Calculated properties

We ran DFT-HSE06 on alpha-GeSe and found that its formation energy is -0.20 eV/atom. In the lab, it shows a formation enthalpy of -50.3 kJ/mol (298.15 K).
We ran DFT-PBE on hexagonal TiB₂ and found that its formation energy is -1.07 eV/atom. As measured, it has a formation enthalpy of -71 kcal/mol (C32, hexagonal).
We ran MS2 on Ba₄B₁₁O₂₀F in No. 36 and found that its length of lattice vector a is 18.837 Å, its b-axis lattice constant is 10.724 Å and its unit cell dimension c is 8.640 Å. Experimentally, Ba4B11O20F (Cmc21) has a = 18.811, b = 10.715, c = 8.603 Å (296 K, diffraction, on the paper's own axes).
We ran optB88-vdW on CsLaP4O12 in P21 and found that its length of lattice vector a is 7.255 Å, its b-axis lattice constant is 9.332 Å, its unit cell dimension c is 8.849 Å and its angle between the a and c axes is 99.37 °.
When calcite-type FeBO3 in R-3c is calculated with BEEF-vdW, the spin moment at the Fe site is 3.80 μB. In the lab, it shows an ordered moment of 4.7 μB (for Fe, 77 K).
We ran G0W0 from PBE on SnP2S6 in R3 (on the r2SCAN+rVV10 structure) and found that its computed bandgap is 2.23 eV. In experiments on it, the band gap is 2.3 eV (layered rhombohedral R3, single crystal, UV-Vis-NIR transmission).
We ran r²SCAN+D3 on TiRu₂Ge in No. 225 and found that its formation energy is -0.80 eV/atom.
We ran BEEF-vdW on rhombohedral Bi2Se3 in R-3m and found that its longitudinal sound velocity is 2.16 km s⁻¹, its S-wave velocity VS is 1.24 km s⁻¹ and its θD is 111 K. When it is measured, the Debye temperature is 182 K (0 K).
We ran RPBE on Eu9MgB20O41S2 in P63/m (remark: it relaxed far from the starting structure) and found that its mean atomic volume is 10.8 Å³ per atom.
We ran BLYP on Li₂O in No. 225 and found that its length of lattice vector a is 4.639 Å. When it is measured, a = 4.63 Å (cF12).
We ran rVV10 on zinc blende CuCl and found that its computed direct band gap is 0.31 eV. In the lab, CuCl (F-43m) shows a band gap of 3.4 eV (zincblende).
When orthorhombic Fe₇C₃ in No. 62 is calculated with RPBE, the net magnetic moment μ is 1.26 μ_B/atom.
We ran rev-vdW-DF2 on geversite (PtSb₂) and found that its length of lattice vector a is 6.527 Å. Experimentally, it has a = 6.43 Å (300 K).
When α-CsCl is calculated with rVV10, the mean atomic volume is 34.4 Å³ per atom. Experimentally, it has a volume of 34.84 Å³/atom (diffraction).
We ran HISS on lacunar spinel Mo₄GaS₈ in No. 216 (single point on the r2SCAN geometry) and found that its computed bandgap is 1.18 eV.
We ran MS2 on BeSO₄ in No. 82 and found that its formation energy is -1.87 eV/atom. Experiment gives it a formation enthalpy of -1201 kJ/mol, or -2.074 eV/atom (powder, 298.15 K, evaluated thermochemical table).
We ran BLYP on Cs4Ge(P2Se6)2 in Pca21 (remark: it relaxed far from the starting structure) and found that its length of lattice vector a is 16.072 Å, its b-axis lattice constant is 8.292 Å and its unit cell dimension c is 26.317 Å. As measured, it has a = 14.327, b = 7.62, c = 24.63 Å (293 K, diffraction, on the paper's own axes).
We ran r²SCAN0 on Ga₂Na₂GeS₆ in No. 43 and found that its computed direct band gap is 4.95 eV. In the lab, it shows a band gap of 3.1 eV (orthorhombic).
We ran AM05 on Ni₃Ce₇ in No. 186 and found that its mean atomic volume is 22.0 Å³ per atom.
We ran RPBE on eulytine (Bi₄Si₃O₁₂) and found that its electronic part of the relative permittivity (εel) is 4.04.
We ran AFQMC on calomel (HgCl) (geometry from r2SCAN plus rVV10 nonlocal correlation) and found that its energy required to separate the solid into free neutral atoms is 1.65 eV/atom. In experiments on it, the cohesive energy is 631.21 kJ/mol for Hg2Cl2 (enthalpy of atomisation at 298.15 K).
When Mg₁₀Si₃O₁₈H₄ in No. 34 is calculated with r²SCAN0, the elastic stiffness coefficient c33 is 308 GPa, the elastic stiffness coefficient c44 is 98.1 GPa and the elastic stiffness coefficient c66 is 98.3 GPa.
We ran PBE+U on rutile-type CrO₂ and found that its formation energy is -2.08 eV/atom. Experimentally, it has a formation enthalpy of -598 kJ/mol (298 K).
When Pt₂B in No. 194 is calculated with B3LYP, the net magnetic moment μ is 0.00 μ_B/atom.
We ran DFT-HSE06 on chalcopyrite AlCuS₂ (single point on the r2SCAN geometry) and found that its computed direct band gap is 3.16 eV. Measurements on it find a band gap of 3.4 eV.
We ran QSGW on Bi₂O₂Se in No. 139 (single point on the r2SCAN geometry) and found that its computed direct band gap is 2.33 eV.
We ran DFT (LDA) on Nb₅Ge₃ in No. 140 and found that its mean atomic volume is 16.0 Å³ per atom.
We ran revPBE+D3 on tetragonal KN₃ in No. 140 and found that its electronic part of the relative permittivity (εel) is 2.47. Experimentally, it has an electronic permittivity of 2.3.
We ran vdW-DF2 on Cs₃Sb₂Br₉ in No. 164 and found that its mean atomic volume is 40.7 Å³ per atom. Experimentally, it has a volume of 37.80 Å³/atom (diffraction).
When geikielite (MgTiO3) in R-3 is calculated with BEEF-vdW, the bulk modulus K is 157 GPa. In the lab, it shows a bulk modulus of 161 GPa (single crystal, high-pressure single-crystal X-ray diffraction).
When phase II CsNO₃ is calculated with optB88-vdW, the length of lattice vector a is 10.822 Å and the unit cell dimension c is 7.665 Å. In the lab, CsNO3 (P31) shows a = 10.95, c = 7.716 Å (II (trigonal), 298 K).
We ran PBE0 on AlB2-type MnB2 in P6/mmm and found that its formation energy is -0.21 eV/atom. Experiment gives it a formation enthalpy of -94.14 kJ/mol (298 K).